ordered Si0.5Sn0.25Ge0.25 (Pm); PET-OMAD-S (machine-learned potential); cell volume per atom: 23.9 Å3/atom
ordered Al0.75Ga0.25N (P-43m); DFT-PBEsol; cell volume per atom: 10.7 Å3/atom
ordered Sn0.5Si0.5O2 (P2_1/c); DFT-PBEsol; cell volume per atom: 9.8 Å3/atom
potassium bismuth oxide K4Bi2O5 (Amm2); optB88-vdW; cell volume per atom: 22.1 Å3/atom
layered perovskite cesium antimony bromide; r²SCAN+D3(BJ)-ATM; cell volume per atom: 37.4 Å3/atom; vs experimental value: volume = 37.80 Å³/atom (diffraction)
niobium tungsten telluride NbWTe4 (Pmn2_1); PBE+D3(BJ); cell volume per atom: 24.7 Å3/atom
B20 MnSi (P213); DFT-PBE; cell volume per atom: 11.5 Å3/atom; vs experimental value: volume = 11.82 Å³/atom (diffraction)
ordered Si0.5Ge0.5O2 (I-4m2); MACE-MPA-0 (machine-learned potential); cell volume per atom: 19.2 Å3/atom
indium scandium telluride InScTe3 (Cm); PBE+D3(BJ); cell volume per atom: 29.8 Å3/atom
HfZrGeSiO8 (I-4); AM05; cell volume per atom: 10.1 Å3/atom
2H-molybdenum ditelluride; rev-vdW-DF2; cell volume per atom: 25.4 Å3/atom; vs experimental value: volume = 24.96 Å³/atom (diffraction)
Li-La-In-Ga compound LiLaInGa5 (P4/mmm); PET-OMat-S (machine-learned potential); cell volume per atom: 21.0 Å3/atom
Sr2TiNbO6 (Fm-3m); SevenNet-0 (machine-learned potential); cell volume per atom: 13.0 Å3/atom
rock salt zinc oxide (Fm-3m); DFT-PBEsol; cell volume per atom: 9.8 Å3/atom; vs experimental value: ZnO (P63mc): volume = 11.90 Å³/atom (293 K, diffraction)
molybdenum rhenium sulfide Mo3ReS8 (Cm); PBE+D3(BJ); cell volume per atom: 16.9 Å3/atom
sodalite-type tetracalcium trialuminate; rigid-ion Morse (force field); cell volume per atom: 14.6 Å3/atom; vs experimental value: volume = 15.12 Å³/atom (diffraction)
Sb2Te3 (R-3m); PBE+D3(BJ); cell volume per atom: 31.4 Å3/atom; vs experimental value: volume = 31.97 Å³/atom (302 K, diffraction)
MgZn2O3 (Cm); DFT-PBE; cell volume per atom: 12.3 Å3/atom
Hf2Sn2S3Se5 (Pm); r²SCAN+D3(BJ); cell volume per atom: 24.8 Å3/atom
manganese iron germanide Mn2FeGe (Ama2); PET-OMat-S (machine-learned potential); cell volume per atom: 12.1 Å3/atom
Mg2GeZnO4 (P2/m); MACE-MPA-0 (machine-learned potential); cell volume per atom: 10.9 Å3/atom
niobium tungsten silicide NbW2Si6 (C2/m); DFT-PBE; cell volume per atom: 14.0 Å3/atom
PbSiC2 (R3m); DFT-PBEsol; cell volume per atom: 14.0 Å3/atom
BeF2 (P6222); DFT-r2SCAN; cell volume per atom: 12.1 Å3/atom; vs experimental value: volume = 12.43 Å³/atom (diffraction)